DFT results

Compound  Symmetry  Case  lab value  Theory  Remark  Result
MgZrGa2  P4/mmm  Si substituting for Ga, 1 in 16  -  DFT-PBEsol  -  energy of substitution 0.3 eV
TiIrAl2  -  (100) film, about 8 Å thick, with Si for the outermost Al  -  DFT-PBEsol  -  work function Φ 4.2 eV
AlB2-type vanadium diboride  -  -  -  PBEsol+DMFT  -  long-time d-shell moment in the paramagnet (maximum over sites) 0.141 μB; largest instantaneous d-shell magnetic moment 1.758 μB
HfZrCN  I-4m2  (100) surface, 4.6 Å film  -  DFT-r2SCAN  -  γ_surf 1.8 J/m^2
CsO3Br  R3m  (11-20) surface, 9.7 Å film  -  r2SCAN+D4  -  ionization potential 6.9 eV
USi3 (uranium trisilicide)  Pm-3m, no. 221  Zr replacing U, site fraction 1/8  -  r2SCAN+SOC  -  DOS near EF (about ±0.4 eV) 0.715 states/eV per atom
Cd6STe5  P3m1, no. 156  Ag replacing Cd (site 4 of 6), site fraction 1/18  -  DD-r2SCANH  doubtful  calculated width of the largest electronic gap close to EF 0.963 eV; M_tot per cell 0.000 μB; maximum local spin moment 0.000 μB
(100) CuGdO3 surface  Pnma, no. 62  6.2 Å thick  -  DFT-PBEsol  -  maximum local spin moment 6.849 μB
MgNiP  P4/nmm  (100) surface, 7.5 Å film  -  SCAN+rVV10  -  DOS near EF (about ±0.2 eV) 0.538 states/eV per atom
ordered GaP0.5As0.5  Pca2_1, no. 29  -  GaP0.5As0.5 (alloy, F-43m): band gap 2.05 eV  DFT-HSE06  -  calculated VBM–CBM gap 0.5 eV
LaSbO4 (lanthanum orthoantimonate)  C2/c, no. 15  (001) slab, 10.2 Å thick  -  optB88-vdW  doubtful: it includes the strain energy of another functional's geometry  γ_surf 1.3 J/m^2
SnIn3  Pm-3m, no. 221  neutral missing In atom, 32-atom supercell, In-rich conditions  -  DFT (LDA)  doubtful: it includes the strain energy of another functional's geometry  formation energy 0.5 eV
(100) LiNaTe surface  P4/nmm, no. 129  11.2 Å thick  -  sX-LDA  -  calculated smallest direct gap 2.175 eV
rhombohedral aluminum carbide  R-3m, no. 166  vanadium replacing Al (4-fold site), site fraction 1/36  -  DFT-HSE06  -  energy of substitution 0.8 eV
(100) MoW2Ta3 surface  P2/m, no. 10  11.2 Å thick  -  optB88-vdW  doubtful: it includes the strain energy of another functional's geometry  γ_surf 3.4 J/m^2
WTa  P4/nmm, no. 129  -  -  r2SCAN+SOC  -  DOS near EF (about ±0.4 eV) 0.720 states/eV per atom
ScPdAuAg  I-4m2  (100) surface, 8.0 Å film  -  DFT-HSE06  doubtful: it includes the strain energy of another functional's geometry  γ_surf 1.4 J/m^2
(001) GaAg6Au5 surface  Immm, no. 71  17.9 Å thick  -  DFT (LDA)  -  work function Φ 4.9 eV
SnFeMn2  Cmcm, no. 63  -  SnFeMn2 (alloy, P63/mmc): saturation moment per atom 1.045 μB (5 K, neutron powder diffraction)  DFT-r2SCAN  -  magnetic moment per atom 2.0 μ_B/atom
CuPtZr4  P4/mmm, no. 123  Al replacing Pt, site fraction 1/4  -  r2SCAN+rVV10  -  energy of substitution 1.8 eV
purple plague (AuAl2)  -  Ru replacing Au, site fraction 1/8  -  PET-OMat-S (machine-learned potential)  -  energy of substitution 0.0 eV
Sc2Rh4ZnSn  R-3m  (10-10) surface, 6.4 Å film  -  DFT-PBEsol  -  work function Φ 4.0 eV
(110) Sc4GeO8 surface  C2/m, no. 12  8.9 Å thick  -  HISS  doubtful: it includes the strain energy of another functional's geometry  γ_surf 1.5 J/m^2
Ba2PoMnO6  Fm-3m  -  -  PBEsol+SOC  not the ground state  maximum local spin moment 2.761 μB; largest orbital moment magnitude on any atom 0.031 μB
CrNb4Si3  -  (101)-cut slab, thickness of about 9 Å, with substitution of the outermost Nb by Ta  -  DFT-PBEsol  -  calculated VBM–CBM gap 0.0 eV
Zr8NO3  C2/m  neutral O interstitial, 36-atom cell  -  DFT-PBEsol  -  DOS near EF (about ±0.4 eV) 0.480 states/eV per atom
GaZnFe4  C2/m, no. 12  -  -  BEEF-vdW  -  DOS near EF (about ±0.2 eV) 0.386 states/eV per atom; spin polarisation near the Fermi level 16.76 %; maximum local spin moment 2.322 μB
(111) L12 Co3V surface  -  6.0 Å thick  -  DFT-PBEsol  doubtful  average distance from each atom to its closest neighbor 2.425 angstrom; geometric slab thickness excluding atomic radii 3.969 angstrom; shortest interatomic distance 2.411 angstrom
(010) SnRh5 surface  Cmmm, no. 65  5.8 Å thick  -  DFT-HSE06  -  work function Φ 4.7 eV
V2RuBaO8  P-3m1, no. 164  Ta replacing vanadium, site fraction 1/6  -  DFT-PBEsol  -  DOS near EF (about ±0.4 eV) 0.297 states/eV per atom; spin polarisation near the Fermi level -68.71 %; M_tot per cell 5.998 μB; maximum local spin moment 1.090 μB
(101) Sc3Y4 surface  I4/mmm, no. 139  6.8 Å thick  -  DFT-HSE06  -  DOS near EF (about ±0.2 eV) 1.364 states/eV per atom
Al4Cu3Ir4Mo  C2, no. 5  neutral missing Al atom (next to 5 Al, 5 Cu and 2 Ir), 36 atoms/cell  -  DFT-r2SCAN  -  DOS near EF (about ±0.4 eV) 0.495 states/eV per atom